Calculated properties

* WSe$_{3}$ in Pm$\bar{3}$m, no. 221: WC density of states within about 0.2 eV of the Fermi energy 0.731 states/eV per atom
* Hf$_{2}$SSe$_{3}$ in P3m1, no. 156: MACE-MPA-0+D3(BJ) (machine-learned potential) modulus of rigidity (Hill average) 24.87 GPa, E$_{VRH}$ 60.00 GPa, C11 122.8 GPa, C12 18.17 GPa, C13 6.94 GPa, C33 41.01 GPa
* AlGa2P3O12 in C2: TPSS calculated energy band gap 4.94 eV
* Zn2STe in P-4m2, -2.25% biaxial strain in the (110) plane: GGA-PBEsol volume 22.8 Å3/atom
* M'-type YTaO$_{4}$, started as Pc: r2SCAN meta-GGA (remark: doubtful: it includes the strain energy of another functional's geometry) enthalpy of formation -3.57 eV/atom [experiment: formation enthalpy -2067 kJ/mol (M' monoclinic, powder, 298 K, oxide melt solution calorimetry with literature oxide enthalpies)]
* CoAl2O4 in Fd-3m, on the lattice of CoFe2O4: RPBE net magnetic moment μ 0.43 Bohr magnetons per atom
* Sc$_{2}$ReO$_{5}$ in P4/n, no. 85: GGA-PBEsol enthalpy of formation -2.71 eV/atom
* CdPtGe$_{2}$O$_{4}$ in Cm, no. 8: rev-vdW-DF2 avg. NN distance at the Pt site (4 neighbors) 2.215 angstrom
* TaWMo$_{3}$P$_{5}$ in P3m1, no. 156, -2.4% biaxial strain in the (10-10) plane: GGA-PBEsol c-axis length 15.67 angstrom, D$_{calc}$ 9.546 g/cm^3, average nearest-neighbor distance 2.419 angstrom, minimum first-shell distance around W 2.417 angstrom, d$_{max}$ from W to its first coordination shell 2.439 angstrom, ε$_{⊥}$ (normal to the (10$\bar{1}$0) plane) 2.228 %
* delta′-NbN in P63/mmc: r2SCAN meta-GGA D$_{calc}$ 8.332 g/cm^3, average nearest-neighbor distance 2.210 angstrom, a 2.969 angstrom, c-axis length 5.581 angstrom, avg. NN distance at the Nb site (6 neighbors) 2.210 angstrom [experiment: a = 2.968, c = 5.549 Å (δ', anti-NiAs type, 298 K); NbN (cubic, Fm-3m): density 8.47 g/cm³ (298 K)]
* Ta$_{3}$N$_{5}$ in Imm2, no. 44, -3% biaxial strain in the (001) plane: r2SCAN meta-GGA average electron effective mass 1.03 m0
* HfZr3O8 in P-42m: GGA-PBEsol calculated direct gap E$_{g}$,dir 4.187 eV
* Cd7ZnSe8 in P3m1, +2.4% shear strain between [11-20] and [0001]: GGA-PBEsol directional harmonic mean hole mass ⟨1/m$_{h}$*⟩⁻¹ 0.171 m0, elastic strain energy 0.663 meV atom⁻¹, shear component of the stress tensor 0.319 GPa
* SbSBr in Pnma, no. 62, +2.25% biaxial strain in the (001) plane: PBE+D3(BJ) elastic strain energy 3.374 meV atom⁻¹, average of the two in-plane principal stresses (tension taken as positive) 0.927 GPa
* SrSnS3 in Pnma, +1.5% uniaxial strain along [100]: GGA-PBE directional harmonic mean hole mass ⟨1/m$_{h}$*⟩⁻¹ 0.847 m0
* Mg$_{2}$AuGe in F$\bar{4}$3m, no. 216: PET-OMat-S (machine-learned potential) C11 42.14 GPa, C12 74.50 GPa, C44 14.21 GPa